Computed values

crystal, symmetry, case, method, remark, result, experimental value
Sr3SeTe2, Immm, "(010) surface, 13.0 Å slab", AM05, -, ionization potential 4.23 eV, -
VTeI, P2_1/m, "2D form, layer count 2", r2SCAN+D3(BJ), -, highest spin moment of any atom 2.138 μB, -
cadmium zinc sulfide (Cd2ZnS3), Cm, "P(S) (site 5 of 6), 1 out of 18", r2SCAN+D3(BJ), -, net spin magnetic moment per cell 1 μB; highest spin moment of any atom 0.286 μB, -
intermetallic FeCo3, P-3m1, "(10-10) surface, 10.6 Å slab", DFT (PBEsol), doubtful, work function Φ 4.82 eV, -
Zr3IrRhAuZn3, P3, "neutral Rh(Zr), 27-atom cell, μ_i = μ_i(pure element)", DFT-LDA, doubtful: it includes the strain energy of another functional's geometry, ΔE_f 2.02 eV, -
strontium nickel germanide (SrNiGe3), I4mm, "(100) surface, 4.3 Å slab", DFT (r2SCAN), -, mean nearest-neighbor separation 2.541 Å; z_max − z_min of the slab's atomic positions 2.763 Å; shortest nearest-neighbor distance 2.335 Å, -
ZnGeO3, Pnma, "As(Zn), 1 out of 8", r2SCAN+D3(BJ)-ATM, -, substitution energy 4.33 eV, -
α-GeTe, R3m, -, r2SCANh, -, computed width of the largest electronic gap close to E_F 0.896 eV; computed energy separation between the highest filled and lowest empty states 0.896 eV, optical gap = 0.5 eV
strontium magnesium gold germanide (SrMgAu2Ge2), P-3m1, "(11-20) surface, 6.6 Å slab", hybrid DFT (HSE06), -, D(E) averaged from about 0.2 eV below to about 0.2 eV above E_F 0.421 states/eV per atom, -
FeCo2Pd3, Cm, -, DFT (PBEsol), -, V/N 12.9 Å^3/atom, -
intermetallic Ti3Zn2Ga, C2/m, "Al(Ga), 1 out of 6", DFT (PBEsol), -, substitution energy 0.35 eV, -
Ni, Fm-3m, "W(Ni), 1 out of 27", BEEF-vdW, -, substitution energy -0.09 eV, -
intermetallic Ta4Nb3, R-3m, -, OFR2, -, D(E) averaged from about 0.4 eV below to about 0.4 eV above E_F 1.369 states/eV per atom, -
cobalt aluminum germanide (Co2AlGe), P4/mmm, "neutral Vac(Al), 32-atom simulation cell", DFT (r2SCAN), -, average displacement of first-nearest-neighbor atoms away from the defect site -0.026 Å; largest host-atom relaxation distance 0.110 Å, -
intermetallic V3Mo2Rh, P4/mmm, "(101) surface, 5.7 Å slab", HISS, doubtful: it includes the strain energy of another functional's geometry, surface formation energy 3.15 J/m^2, -
hafnium molybdenum germanide (HfMoGe), Pnma, "(001) surface, 16.5 Å slab", DFT (PBEsol), -, computed band-gap energy 0.00 eV, -
WSTe, Imm2, "2D form, layer number N = 1", DFT (r2SCAN), -, electron affinity 3.77 eV, -
intermetallic Ba3In2Bi4, -, "(010) surface slab, thickness ≈ 7 Å, indices referred to the ordered cell, Tl substituted for the outermost In", rMS-RPBEl, -, D(E) averaged from about 0.2 eV below to about 0.2 eV above E_F 0.303 states/eV per atom, -
sodium titanium oxide (Na4TiO4), P-1, "neutral Vac(Na) (site 3 of 4), 36-atom simulation cell", DFT (PBEsol), -, net spin magnetic moment per cell 1 μB; highest spin moment of any atom 0.143 μB, -
intermetallic CoAuSn4, R-3m, "(10-10) surface, 7.7 Å slab", DFT (PBEsol), -, D(E) averaged from about 0.2 eV below to about 0.2 eV above E_F 0.606 states/eV per atom, -
intermetallic Ru3Rh, Imm2, -, DFT (PBEsol), -, lowest zone-centre optic mode frequency (negative when imaginary) 139.9 1/cm, -
SrLaNiO4, Cmcm, "Ti substituting for La, 1 in 4", HISS, -, net spin magnetic moment per cell 5 μB; highest spin moment of any atom 1.715 μB, -
BeGeN2, Pna2_1, "(100) surface, 10.3 Å slab", DFT (r2SCAN), -, computed band-gap energy 1.67 eV, "bulk BeGeN2 (Pmc21): band gap = 4.9 eV (powder, diffuse reflectance)"
anti-ThCr2Si2-type La2BiO2, -, "neutral Vac(O), 25-atom simulation cell", SCAN+rVV10, -, D(E) averaged from about 0.4 eV below to about 0.4 eV above E_F 0.282 states/eV per atom, -
lutetium manganese germanide (LuMn2Ge2), I4/mmm, -, PBEsol+DMFT, -, maximum long-time d-shell magnetic moment in the paramagnetic phase 2.114 μB; maximum equal-time d-shell moment 2.717 μB, -
ScPb2BiO6, P21/c, -, DFT (r2SCAN), -, formation energy from the elements -1.78 eV/atom, -
In2Ga5As6Sb, Cm, "neutral Ga(i), 42-atom cell, μ_i = μ_i(pure element)", MACE-MPA-0+D3(BJ) (machine-learned potential), -, ΔE_f 1.45 eV, -
intermetallic Pd6Ag5Sn, P2/m, "neutral Pd(Ag) (next to 4 Ag and 8 Pd), 24-atom cell, μ_i = μ_i(pure element)", r2SCAN+D3(BJ), -, ΔE_f 0.23 eV, -
CsCl-type ScCo, -, "W(Sc), 1 out of 16", AM05, "doubtful: the moment doesn't fit the electron count, so bands are partly filled on this k-mesh", net spin magnetic moment per cell 3.519 μB; highest spin moment of any atom 0.368 μB, -
Mn3SiGe, R-3m, -, SCAN+rVV10, doubtful: it includes the strain energy of another functional's geometry, mixing energy relative to Mn3Ge2 and Mn3Si2 in the R-3m structure -6.871 meV/atom, -
yttrium scandium indium nitride (YSc4InN6), Pm, "neutral Vac(N) (next to 1 In and 5 Sc), 24-atom cell, μ_i = μ_i(pure element)", DFT (PBEsol), -, ΔE_f 2.83 eV, -
intermetallic Mn2PtAl3, P4/mmm, -, DFT (PBEsol), -, D(E) averaged from about 0.4 eV below to about 0.4 eV above E_F 0.679 states/eV per atom; spin polarisation near the Fermi level -58.06 %; highest spin moment of any atom 1.506 μB, -